DFT results

- MoHf2O6 (C2/m, #12): DFT-HSE06 total magnetic moment per atom 0.22 μB/atom
- D03 Fe3Ge, Pt-for-Fe substitution (next to 8 Fe), 16.7% Pt doping: DFT-PBEsol mean distance between the dopant and its 8 nearest neighbours 2.613 Å, atomic volume change ΔΩ/Ω0 9.374 %
- 1T-ZrTe2 (P-3m1, #164), Ti-for-Zr substitution, 11.1% Ti doping: rev-vdW-DF2 D(E) averaged from about 0.4 eV below to about 0.4 eV above EF 0.370 states/eV per atom
- YRhPt (C2/m), Ag substituting for Rh, 1 in 12: DFT-r2SCAN D(E) averaged from about 0.4 eV below to about 0.4 eV above EF 0.705 states/eV per atom
- AlCu2Ni3 (P-3, #147), neutral vacancy on the Al sublattice, 36-atom supercell, referenced to the pure elements: PET-OMat-S (machine-learned potential) defect formation enthalpy ΔHf 3.39 eV
- TiMnSb (Pnma), (010) surface, 3.8 Å film: DFT-r2SCAN (remark: doubtful) average nearest-neighbor distance 2.764 Å, separation of the film's two opposite outermost atomic planes 2.871 Å, separation of the closest pair of atoms 2.751 Å
- AlFe2MnNb2 (Cmcm, #63): DFT-PBEsol bulk modulus B 212 GPa
- Hf2SSe3 (P2/m): HISS+SOC computed VBM–CBM gap 1.35 eV; vs measured: Hf2SSe3 (alloy, P-3m1): band gap = 1.35 eV (300 K, optical absorption edge)